First-principles data

1. rutile (titania), -2.4% uniaxial strain along [001]: r2SCANh calculated band gap 3.08 eV [experimental value: unstrained TiO2 (rutile, P42/mnm): band gap 3.0 eV (direct)]
2. rhombohedral Sb (space group R-3m): PBE+D3(BJ) (remark: doubtful) density of states within about 0.2 eV of the Fermi level 0.075 states/eV per atom
3. SbBN$_{2}$ (space group P-3m1, #164): SCAN calculated smallest direct gap 2.205 eV
4. face-centered cubic cobalt: LDA density of states within about 0.2 eV of the Fermi level 1.235 states/eV per atom, mean Fermi velocity 3.512 10⁵ m/s, spin polarisation near the Fermi level -72.03 %, largest spin moment on one atom 1.612 μB [experimental value: Co (cubic close-packed (fcc), nanocrystalline, Fm-3m): ordered moment 1.8 μB (film, 21.6 nm, for Co, 300 K, SQUID magnetometry)]
5. Pt$_{3}$PdGe$_{2}$Si$_{2}$ (space group Pm, #6), +1.6% uniaxial strain along [100]: r2SCAN calculated band gap 0.00 eV
6. VMoN$_{2}$ (space group P-3m1, #164), +1% uniaxial strain along [0001]: r2SCAN density of states within about 0.2 eV of the Fermi level 0.483 states/eV per atom, mean Fermi velocity 4.920 10⁵ m/s, energy relative to the unstrained cell 2.062 meV/atom, uniaxial stress, positive in tension 7.226 GPa
7. quaternary Heusler MnFeCoSi: LDA density 7.960 g/cm³, mean distance to the nearest neighbour 2.375 Å, lattice constant a 5.485 Å, mean distance from the Mn site to its 8 nearest neighbours 2.375 Å [experimental value: a = 5.654 Å (300 K, powder X-ray diffraction)]
8. Hf2GaAl (space group Cmmm), -1% biaxial strain in the (010) plane: LDA density of states within about 0.2 eV of the Fermi level 0.688 states/eV per atom, energy relative to the unstrained cell 2.024 meV/atom, mean in-plane stress, positive in tension -1.954 GPa
9. B2 ScAl (space group Pm-3m, #221): rev-vdW-DF2 volume 19.1 Å³ per atom
10. ordered AlP$_{0.5}$As$_{0.5}$ (space group P-4m2, #115), on the lattice of Ga2PAs: MACE-MPA-0 (machine-learned potential) bulk modulus 88 GPa
11. ScGe$_{2}$TaS$_{6}$ (space group Fm-3m, #225): PET-OMAD-S (machine-learned potential) volume 21.9 Å³ per atom
12. HfNbS$_{4}$, two-dimensional structure, -2% biaxial strain in its plane: WC density of states within about 0.2 eV of the Fermi level 0.347 states/eV per atom
13. TaWC$_{2}$ (space group R-3m, #166): MACE-MPA-0 (machine-learned potential) volume 10.8 Å³ per atom
14. ordered CdSn$_{0.5}$Ge$_{0.5}$O$_{3}$ (space group R3, #146): PBEsol calculated smallest direct gap 0.879 eV
15. Co$_{3}$Cu$_{3}$Sn$_{2}$ (space group R-3m, #166): MACE-MPA-0 (machine-learned potential) bulk modulus 149 GPa
16. Pb$_{2}$MgS$_{2}$Se (space group P-3m1, #164), +2% biaxial strain in the (0001) plane: rev-vdW-DF2 (remark: doubtful; without LO-TO splitting) top optical phonon 313 cm⁻¹
17. delta-AuSn (space group P6$_{3}$/mmc, #194), +3% biaxial strain in the (10-10) plane: PBE density of states within about 0.2 eV of the Fermi level 0.346 states/eV per atom, mean Fermi velocity 10.95 10⁵ m/s
18. LiSbS$_{2}$ (space group C2/c, #15), +1.6% uniaxial strain along [010], other dimensions held: PBEsol calculated band gap 0.00 eV
19. RuCo$_{2}$Ni$_{2}$Si$_{10}$ (space group R3m, #160), +3.6% biaxial strain in the (0001) plane: PBEsol calculated band gap 0.00 eV
20. yttrium chromite (space group Pnma, #62), no spin: PBE+U (remark: doubtful: it includes the strain energy of another functional's geometry) energy relative to the ferromagnetic start 3439 meV per Cr atom
21. ordered GaTe$_{0.125}$Se$_{0.875}$ (space group P3m1, #156): PBE+D3(BJ) mean electron mass 0.10 electron masses
22. Pb$_{6}$SSe$_{2}$Te$_{3}$ (space group C2/m, #12), +1.2% biaxial strain in the (001) plane: LDA mean electron mass 0.11 electron masses
23. ordered Na$_{1.5}$Li$_{1.5}$As (space group P3m1, #156): PBE elastic constant C13 6.94 GPa, elastic constant C33 66.37 GPa, elastic constant C44 7.78 GPa
24. ordered NbSSe$_{0.5}$Te$_{0.5}$ (space group P3m1, #156): PBE density of states within about 0.2 eV of the Fermi level 1.019 states/eV per atom